Co2Lu5B6 (R-3m, rhombohedral) by r2SCAN meta-GGA → mean atomic volume 14 Å^3/atom
SnIn2Te (I-42d, tetragonal) by r2SCAN meta-GGA → mean atomic volume 37 Å^3/atom
Pd4YLa (F-43m, cubic) by r2SCAN meta-GGA → mean atomic volume 19 Å^3/atom
As2OS2 (P4/nmm) by vdW-DF-cx → mean atomic volume 17 Å^3/atom
CsCl-type RuSc by r2SCAN meta-GGA → mean atomic volume 16 Å^3/atom; vs experiment: volume = 16.43 Å³/atom (diffraction)
Al8W3 (C2/m, monoclinic) by r2SCAN meta-GGA → mean atomic volume 15 Å^3/atom
MgAlSn (I4/mmm) by r2SCAN meta-GGA → mean atomic volume 22 Å^3/atom
Zr2LuN3 (Immm, orthorhombic) by r2SCAN meta-GGA → mean atomic volume 12 Å^3/atom
SnCaN2 (Pna21, orthorhombic) by r2SCAN meta-GGA → mean atomic volume 16 Å^3/atom
ZrGeO4 (Cmmm, orthorhombic) by r2SCAN meta-GGA → mean atomic volume 11 Å^3/atom; vs experiment: ZrGeO4 (I41/a): volume = 10.41 Å³/atom (diffraction)
GeSiSe3 (C2/m, monoclinic) by r2SCAN+rVV10 → mean atomic volume 25 Å^3/atom
Ce4Ge5Si2 (P2/m, monoclinic) by r2SCAN meta-GGA → mean atomic volume 23 Å^3/atom